DFT results

| Crystal | Space group | Case | Functional | Remark | Result | observed |
|---|---|---|---|---|---|---|
| trigonal Ac2O2Se | No. 164 | - | DFT (r2SCAN) | - | vibrational Helmholtz energy A_vib at 50 K 36 meV atom⁻¹; vibrational Helmholtz energy A_vib at 100 K 32 meV atom⁻¹; vibrational Helmholtz energy A_vib at 200 K 14 meV atom⁻¹; vibrational Helmholtz energy A_vib at 298 K -15 meV atom⁻¹; vibrational Helmholtz energy A_vib at 600 K -144 meV atom⁻¹; vibrational Helmholtz energy A_vib at 1000 K -374 meV atom⁻¹ | - |
| half-Heusler CoZrSb | - | - | DFT (r2SCAN) | - | ω_max 288 cm^-1; maximum ω_LO(Γ) 288 cm^-1; ⟨ω_ph⟩ 185 cm^-1; first-moment Debye temperature 354 K; largest phonon band gap 0 cm^-1; energy of zero-point lattice vibrations 34.3 meV atom⁻¹ | Debye temperature = 376 K (polycrystal, 96% dense, from elastic constants, from pulse-echo sound velocities) |
| orthorhombic AlGaInSb3 | No. 44 | - | r2SCAN + SOC | The undoped crystal's own electrons and holes change the coefficient by 10 μV/K or more up to 10¹⁸ per cm³ at 600 K and up to 10¹⁹ at 900 K, and the second set's often at heavier doping and lower temperature too. Those values, of which some even have their sign reversed, hang on the gap, and on giving electrons and holes the same relaxation time. r2SCAN usually makes a gap too narrow. HSE06 gives these bands a gap of 0.72 eV | n_i(300 K) 2e+14 cm^-3; n_i(600 K) 7.5e+16 cm^-3; n_i(900 K) 1e+18 cm^-3 | - |
| cubic Au5Ca | No. 216 | - | PBEsol + SOC | - | λ_e-ph 0.41; relative contribution of the three lowest phonon branches to λ 35 %; SC transition temperature (Tc) 0.12 K; superconducting critical temperature T_c (anisotropic calculation) 0.12 K; superconducting transition temperature from the McMillan formula 0.14 K; Allen-Dynes superconducting critical temperature 0.14 K | superconducting temperature = 0.38 K (AuBe5 type) |
| monoclinic ordered Ba0.25Sr0.75ZrO3 | No. 6 | free holes | r2SCAN + SOC | - | S (300 K, doping 1e+18 cm⁻³) 769 μV/K; S (300 K, doping 1e+19 cm⁻³) 571 μV/K; S (300 K, doping 1e+20 cm⁻³) 374 μV/K; S (300 K, doping 1e+21 cm⁻³) 188 μV/K | - |
| cubic FeSe2 | No. 205 | free holes | HSE06 + SOC | - | S (600 K, doping 1e+18 cm⁻³) 793 μV/K; S (600 K, doping 1e+19 cm⁻³) 595 μV/K; S (600 K, doping 1e+20 cm⁻³) 398 μV/K; S (600 K, doping 1e+21 cm⁻³) 213 μV/K | - |
| hexagonal CdO | No. 194 | - | DFT (r2SCAN) | - | √⟨u²⟩ per Cartesian component for Cd at 0 K 0.039 angstrom; √⟨u²⟩ per Cartesian component for O at 0 K 0.059 angstrom | - |
| β-Bi2Rh | - | conduction electrons | HSE06 + SOC | - | S (300 K, doping 1e+18 cm⁻³) 6 μV/K; S (300 K, doping 1e+19 cm⁻³) 5 μV/K; S (300 K, doping 1e+20 cm⁻³) 1 μV/K; S (300 K, doping 1e+21 cm⁻³) -23 μV/K | - |
| tetragonal Co2Ca4BaN4 | No. 130 | at T = 300 K | DFT (r2SCAN) | - | frequency at which the normalised accumulated lattice thermal conductivity for 100 nm crystallites reaches 50% 70 cm^-1; frequency at which the normalised accumulated lattice thermal conductivity for 100 nm crystallites reaches 90% 176 cm^-1 | - |
| hexagonal Zn3YN3 | No. 194 | - | DFT (r2SCAN) | - | √⟨u²⟩ per Cartesian component for Y at 0 K 0.034 angstrom; √⟨u²⟩ per Cartesian component for Zn at 0 K 0.043 angstrom; √⟨u²⟩ per Cartesian component for N at 0 K 0.054 angstrom | - |
| tetragonal AlGaSrSe4 | No. 125 | at T = 600 K | r2SCAN+rVV10 | - | median phonon group velocity (heat-carrying modes, minimum-κ direction) 1.3 km/s; τ_median of heat carriers along the axis of smallest κ 5.9 ps | - |
| Ag2MnTeO6 | R3 | - | r2SCAN+U | - | avg. on-site spring constant k of Ag 53 N/m; avg. on-site spring constant k of Mn 448 N/m; avg. on-site spring constant k of Te 664 N/m; avg. on-site spring constant k of O 215 N/m | - |